Computed values

r2SCAN+rVV10 predicts that the (110) surface of ThN2H2 (space group Pa-3) (remark: perhaps lowered by a distortion) has a surface energy σ of 0.90 J/m^2.

HSE06 predicts that Al–vacancy complex in HfO2 with the vacancy on an adjacent fourfold site at Δμ(O) = −3 eV has a trap depth of the first electron of 1.69 eV, an E_rel (first electron) of 1.42 eV and a correlation energy (U) of 0.226 eV.

RPBE predicts that cubic BaO3Ti (compare: structure) has a volume V from the Hammer–Hansen–Nørskov functional (RPBE) of 13.34 Å³/atom and a RPBE formation energy of -2.887 eV per atom. In experiments on it, the volume is 12.86 Å³/atom (diffraction). In experiments on BaO3Ti (P4mm), the formation enthalpy is -1659.8 kJ/mol, or -3.4405 eV/atom (298 K).

r2SCAN+rVV10 gives Cl5KPb2 (space group I4/mcm) a total magnetic moment per atom of 0.00 Bohr magnetons per atom.

PBEsol predicts that Si: the Si(001) surface with 1 As, 2 Cl and 2 H added, structure bedc85 has a ΔE vs. initial structure of -0.01 eV.

r2SCAN gives AlCLuO (space group R-3m) a bulk elastic modulus of 174 GPa.

PBE predicts that CsLa3SbTe (space group I4/mmm) has a total magnetic moment per atom of 0.00 Bohr magnetons per atom.

PBE-D3(BJ) predicts that ATS-type BPO4 at 470 K and 2 bar has an energy relative to the quartz analog of 2.84 kJ/mol per T.

r2SCAN gives LiO12Ta4Zn (space group Cmmm) a cell volume per atom of 11.5 Å³/atom.

r2SCAN predicts that CuGd (space group Pnma) has an E_form of -0.18 eV per atom.

the study of a defect (r2SCAN+rVV10, against HSE06's band edges) gives a Na atom occupying a Pb lattice site in PbTe3Th (space group Pnma) a defect formation energy at mid-gap under the most favorable growth conditions of 0.22 eV.

r2SCAN predicts that Li2O4S (space group Fd-3m) has a cell volume per atom of 8.8 Å³/atom. Experiment gives Li2O4S (P21/c) a volume of 11.70 Å³/atom (diffraction).

PBE gives Ga4Ni3 (space group P4/mmm) a calculated density of 7.89 g/cc, a decomposition energy (negative if stable) of 65 meV/atom, an E_coh of 3.88 eV per atom and a N(E_F) of 0.46 per eV per atom.

r2SCAN+rVV10 with independent particles and HSE06's gap, at long wavelengths predicts that OsP4Si4 (space group P1) (gap: HSE06, wavelength: 589, thickness: 500) has a static refractive index in the independent-particle approximation of 3.48 and a long-wavelength birefringence in the independent-particle approximation of 0.092.

r2SCAN predicts that AlCu3Ga4 (space group R-3m) has an E_form of -0.11 eV per atom.

r2SCAN gives S3Sc2 (space group R-3c) a calculated density of 2.92 g/cc, a decomposition energy (negative if stable) of 37 meV/atom and an E_coh of 5.54 eV per atom. Experimentally, S3Sc2 (Fddd) has a cohesive energy of 5.71 eV per atom (heats of formation). Experimentally, S3Sc2 (orthorhombic, Fddd) has a density of 2.91 g/cm³ (298 K).